CaZnTeO5 [C2/c, #15] was studied in GGA-PBEsol, where its heat of formation equals -1.8 eV atom⁻¹.
BaPdSiGe2 [I4mm, #107] was studied in PET-OMat-S (machine-learned potential), where its lowest zone-center optical phonon frequency (negative if imaginary) equals 98.81 cm-1.
Within r²SCAN, InSi [Cmcm, #63] is found to have a near-Fermi-level density of states (DOS, window half-width ≈ 0.2 eV) of 0.410 states/eV per atom.
BaSrZnGe [Amm2, #38] was studied in HSE, where its near-Fermi-level density of states (DOS, window half-width ≈ 0.2 eV) equals 0.456 states/eV per atom, its ⟨vF⟩ equals 2.286 10⁵ m/s, its isotropic shear modulus μ (Hill approximation) equals 16.81 GPa, its Hill-averaged Young's modulus equals 41.47 GPa, its Poisson's ratio (Hill) equals 0.234 and its longitudinal acoustic velocity (polycrystalline average) equals 3.264 km s⁻¹.
Within GGA-PBEsol, VAl [Cmmm, #65] is found to have a heat of formation of -0.2 eV atom⁻¹.
Within PET-MAD-S 1.6 (machine-learned potential), Sc4SbTe4 [C2/m, #12] (-1% uniaxial strain along [001]) is found to have a mean atomic volume of 28 Å3/atom.
ordered Sn1.5Ge1.5Pb2 [R3m, #160] was studied in GGA-PBEsol, where its mean atomic volume equals 33 Å3/atom.
In the lab, Sr2CuInO3S (P4/nmm) shows a = 4.092 Å (powder XRD). Within HSE, Sr2CuInO3S [P4/nmm] is found to have an a-axis length of 4.092 Å, a unit-cell parameter c of 15.55 Å, a D_calc of 5.532 g/cm³, an average nearest-neighbor distance of 2.265 Å, a minimum first-shell distance around In of 2.080 Å and a longest In bond length in the first coordination shell of 2.083 Å.